{"compound": "orthorhombic Ti2TaRu3", "space_group": "Cmmm", "method": "PET-OMAD-S (machine-learned potential)", "average volume per atom [Å³/atom]": 14.6}
{"compound": "alpha-KHF2", "space_group": "I4/mcm", "method": "RPBE", "average volume per atom [Å³/atom]": 15.5, "measured": "volume 13.68 Å³/atom (diffraction)"}
{"compound": "Mg2Ge2C2SeS", "space_group": "Fmm2", "method": "rSCAN", "average volume per atom [Å³/atom]": 17.4}
{"compound": "ZrWSi", "space_group": "P-62m", "method": "GGA-PBEsol", "average volume per atom [Å³/atom]": 16.5}
{"compound": "Li4Zn2SiGeO8", "space_group": "Pm", "method": "GGA-PBEsol", "average volume per atom [Å³/atom]": 10.4}
{"compound": "trigonal CoPtNi", "space_group": "P3m1", "method": "SevenNet-l3i5 (machine-learned potential)", "average volume per atom [Å³/atom]": 13.0}
{"compound": "trigonal AuCuSn2", "space_group": "P-3m1", "method": "GGA-PBE", "average volume per atom [Å³/atom]": 21.5}
{"compound": "MoPt2-type VPt2", "space_group": "Immm", "method": "MEAM (force field)", "average volume per atom [Å³/atom]": 14.4, "measured": "volume 14.39 Å³/atom (diffraction)"}
{"compound": "Cu3Se2", "space_group": "P-421m", "method": "GGA-PBEsol", "average volume per atom [Å³/atom]": 16.9, "measured": "volume 17.54 Å³/atom (diffraction)"}
{"compound": "orthorhombic ZrGe2SiO8", "space_group": "Pmmm", "method": "GGA-PBE", "average volume per atom [Å³/atom]": 10.3}
{"compound": "sellaite (magnesium difluoride)", "method": "r²SCAN", "average volume per atom [Å³/atom]": 10.7, "measured": "volume 10.87 Å³/atom (diffraction)"}
{"compound": "Ga2LuAlO6", "space_group": "R3", "method": "GGA-PBEsol", "average volume per atom [Å³/atom]": 10.3}
{"compound": "orthorhombic Ta2W2C3N", "space_group": "Fmm2", "method": "PET-MAD-S 1.6 (machine-learned potential)", "average volume per atom [Å³/atom]": 10.8}
{"compound": "monoclinic Sb8SeS11", "space_group": "Pm", "method": "MACE-MPA-0+D3(BJ) (machine-learned potential)", "average volume per atom [Å³/atom]": 24.3}
{"compound": "tetragonal FePdNi2", "space_group": "I4/mmm", "method": "EAM (force field)", "average volume per atom [Å³/atom]": 12.2}
{"compound": "beta-vanadia", "method": "PET-MAD-S 1.6+D3(BJ) (machine-learned potential)", "average volume per atom [Å³/atom]": 11.2, "measured": "V2O5 (Pmmn): volume 12.91 Å³/atom (diffraction)"}
{"compound": "monoclinic TaSnS2Se2", "space_group": "Pm", "method": "r²SCAN+D3(BJ)", "average volume per atom [Å³/atom]": 23.8}
{"compound": "rhombohedral Na2LiAgCl4", "space_group": "R-3m", "method": "GGA-PBEsol", "average volume per atom [Å³/atom]": 20.1}
{"compound": "monoclinic Ge2STe", "space_group": "Cm", "method": "PET-OMat-S (machine-learned potential)", "average volume per atom [Å³/atom]": 25.0}
{"compound": "CdSnS2", "space_group": "R3m", "method": "r²SCAN+D3(BJ)", "average volume per atom [Å³/atom]": 27.5}
{"compound": "monoclinic scandium orthoaluminate", "space_group": "C2/m", "method": "MACE-MPA-0 (machine-learned potential)", "average volume per atom [Å³/atom]": 11.6, "measured": "ScAlO3 (Pnma): volume 9.30 Å³/atom (293 K, diffraction)"}
{"compound": "monoclinic WCoMo2", "space_group": "C2/m", "method": "MACE-MPA-0 (machine-learned potential)", "average volume per atom [Å³/atom]": 14.7}
{"compound": "monoclinic AlIn2Ga3P6", "space_group": "Cm", "method": "PET-MAD-S 1.6 (machine-learned potential)", "average volume per atom [Å³/atom]": 22.1}
{"compound": "HfPtS2Te2", "space_group": "Pm", "method": "rev-vdW-DF2", "average volume per atom [Å³/atom]": 24.0}
{"compound": "tetradymite (Bi2Te2S)", "space_group": "R-3m", "method": "r²SCAN+D3(BJ)", "average volume per atom [Å³/atom]": 31.8, "measured": "volume 32.29 Å³/atom (diffraction)"}
{"compound": "cubic RbKPtCl6", "space_group": "F-43m", "method": "GGA-PBE", "average volume per atom [Å³/atom]": 28.8}
{"compound": "Ta2As3P", "space_group": "C2/m", "method": "GGA-PBE", "average volume per atom [Å³/atom]": 17.8}
{"compound": "cubic AlGa3Sb4", "space_group": "P-43m", "method": "revPBE", "average volume per atom [Å³/atom]": 31.3}
{"compound": "tetragonal zirconium oxide", "space_group": "P42/nmc", "method": "MACE-MPA-0 (machine-learned potential)", "average volume per atom [Å³/atom]": 11.8, "measured": "volume 11.13 Å³/atom (diffraction)"}
{"compound": "monoclinic Bi4Se5Te", "space_group": "C2/m", "method": "PBE+D3", "average volume per atom [Å³/atom]": 30.0}
{"compound": "monoclinic PtPdTe4", "space_group": "P21/c", "method": "SevenNet-l3i5 (machine-learned potential)", "average volume per atom [Å³/atom]": 25.1}
{"compound": "orthorhombic Sn2SiGeO8", "space_group": "Pmmm", "method": "GGA-PBEsol", "average volume per atom [Å³/atom]": 10.5}